Computed values

| Compound | Space group | measured | Functional | Volume [Å^3/atom] |
|---|---|---|---|---|
| YTiO₃ (yttrium titanium oxide) | P2₁, No. 4 | YTiO3 (Pnma): volume 11.55 Å³/atom (293 K, diffraction) | r²SCAN+U | 13.0 |
| BaY2ZnTe5 | I4/mcm | - | r2SCAN meta-GGA | 31.4 |
| Cs4CaMg2Br4Cl6 | Cmce | - | r2SCAN meta-GGA | 34.0 |
| TlCu₃O₂ (thallium copper oxide) | F-43m, No. 216 | - | r²SCAN+U | 18.2 |